Computed values

- (11-20)-oriented Na2Li2TeSe surface [R3m, rhombohedral], 4.7-Å-thick slab: PBEsol+D3(BJ) ionization potential (IP) 4.40 eV
- (110)-oriented SrZn2Ag surface [P4/mmm, tetragonal], 4.9-Å-thick slab: DFT (r2SCAN) E_surf 0.44 J m⁻²
- Mg8SnSi2Ge [I4/mmm]: revTPSS (remark: doubtful: it includes the strain energy of another functional's geometry) energy relative to the composition-weighted average of Mg4SiGe and Mg4SnSi in their P4/mmm forms 2.289 meV atom⁻¹
- (110)-oriented cubic InP surface [F-43m, cubic], 16.6-Å-thick slab: PBEsol+D3(BJ) conduction band minimum below the vacuum level 4.22 eV; vs measured: electron affinity = 4.4 eV ((110) face, derived from the photoelectric threshold)
- Al2Bi2Te3 [R-3m], Se substituting for Te (3-fold site), 1 in 12: DFT-LDA (remark: doubtful: it includes the strain energy of another functional's geometry) ΔE_sub -0.50 eV
- HgZnSSe [R3m, rhombohedral]: DFT (PBEsol) single-crystal elastic constant C33 108.3 GPa, single-crystal elastic constant C44 18.53 GPa
- (0001)-oriented α-quartz GeO2 surface, 5.7-Å-thick slab: PBE+D3(BJ) ionization potential (IP) 8.24 eV
- zinc-blende BP [F-43m], neutral P-on-B antisite, 54-atom cell, P-rich: PET-OMat-S (machine-learned potential) formation enthalpy 1.59 eV
- (001)-oriented anatase-type ZrO2 surface [I41/amd, tetragonal], 10.8-Å-thick slab: DFT (PBE) conduction band minimum below the vacuum level 2.78 eV; vs measured: ZrO2 (phase not stated): electron affinity = 2.5 eV
- (110)-oriented TiWSi4 surface [F222, orthorhombic], 4.0-Å-thick slab: optB88-vdW D(E) averaged from about 0.2 eV below to about 0.2 eV above EF 0.485 states/eV per atom
- (11-20)-oriented Li5Mg surface [P-6m2, hexagonal], 7.7-Å-thick slab: MEAM (force field) E_surf 0.48 J m⁻²
- Sr2Ca2SnGe [Pmn21, orthorhombic]: vdW-DF-C09 atomic volume 31.7 A^3/atom